Computed values

r²SCAN predicts that Zr$_9$Sn$_2$C$_6$Sb$_2$ (space group P2/m) has an average volume per atom of 16.9 A^3/atom.
r²SCAN predicts that LaCuSb$_2$ (space group P4/nmm) has an average volume per atom of 25.1 A^3/atom.
r²SCAN predicts that Er$_8$Co$_{23}$PdB$_{16}$ (space group Fmmm) has an average volume per atom of 10.7 A^3/atom.
r²SCAN predicts that Na22Sb7S31 (space group P2) has an average volume per atom of 24.7 A^3/atom.
r²SCAN gives AgCu2SbSe4 (space group I-42m) an average volume per atom of 24.2 A^3/atom.
DFT-LDA predicts that rock-salt gallium mononitride (space group Fm$\bar{3}$m) has an average volume per atom of 9.1 A^3/atom. When GaN (P63mc) is measured, the volume is 11.52 Å³/atom (diffraction).
r²SCAN predicts that Rb$_2$ZnO$_2$ (space group Ibam) has an average volume per atom of 18.8 A^3/atom. As measured, Rb2ZnO2 (P21/c) has a volume of 21.15 Å³/atom (diffraction).
r²SCAN gives CsTh$_6$Al$_7$Ge$_2$Si$_9$ (space group P$\bar{6}$m2) an average volume per atom of 22.4 A^3/atom.
r²SCAN+U predicts that lithium bismuthate (LiBiO$_3$) (space group Pnna) has an average volume per atom of 12.2 A^3/atom.
r²SCAN predicts that NbMo$_4$ReSi$_2$ (space group P$\bar{4}$m2) has an average volume per atom of 14.7 A^3/atom.
r²SCAN gives Tl4Ru6O19 (space group R3) an average volume per atom of 13.4 A^3/atom.
r²SCAN+rVV10 gives CuBe$_2$GaTe$_4$ (space group Pmn2$_1$) an average volume per atom of 24.6 A^3/atom.
r²SCAN predicts that Ni$_9$Au$_2$O$_{13}$ (space group Pm) has an average volume per atom of 10.2 A^3/atom.
r²SCAN predicts that Zr$_2$CrAl$_3$ (space group R$\bar{3}$m) has an average volume per atom of 17.7 A^3/atom.
r²SCAN+D4 predicts that SiTeS (space group Pnnn) has an average volume per atom of 30.2 A^3/atom.
HSE gives La$_2$Te$_3$O$_{12}$ (space group P2$_1$/c) an average volume per atom of 14.1 A^3/atom.